First-principles data

At the DFT-r2SCAN level, BaPtZn2Si [I4mm] (with the lattice vectors of BaPtZn2Ge) shows a computed band gap Eg of 0.00 eV.
At the DFT-HSE06 level, ordered In0.4Al0.6N [R3m] (+1% biaxial strain parallel to (0001)) shows a computed band gap Eg of 2.13 eV.
According to DFT-r2SCAN, CaIr2Al3 [P4/mmm] has a computed band gap Eg of 0.00 eV.
According to DFT-HSE06, RbMgH2F [P4/mmm] (under uniaxial strain of +1.5% in the [110] direction) has a computed band gap Eg of 3.75 eV.
At the r2SCAN+rVV10 level, NiS [R-3m] shows a computed band gap Eg of 0.00 eV. As measured, NiS (hexagonal NiAs-type, low-temperature phase, P63/mmc) has a band gap of 0.15 eV (single crystal, optical reflectivity).
According to SCAN, FeSi [P63/mmc] has a computed band gap Eg of 0.00 eV. In experiments on FeSi (cubic B20, P213), the band gap is 0.07 eV (single crystal, 10 K, infrared reflectivity with Kramers-Kronig analysis).
According to HSE12s, NbS [Cm] has a computed band gap Eg of 0.00 eV.
At the HSEsol level, CaNb2Pt2 [I4/mmm] shows a computed band gap Eg of 0.00 eV.
At the DFT-HSE06 level, Sr2SbBr [P4/mmm] shows a computed band gap Eg of 0.65 eV.
At the PBEsol+DMFT level, Cu3AlS4 [I-42m] (+2.25% uniaxial strain along [001]) shows a computed band gap Eg of 0.00 eV.
According to DFT-HSE06, FeCoPt2Ni4 [C222] has a computed band gap Eg of 0.00 eV.
According to MS0, Mg2YIr2 [I4/mmm] (with the lattice vectors of Mg2YFe2) has a computed band gap Eg of 0.00 eV.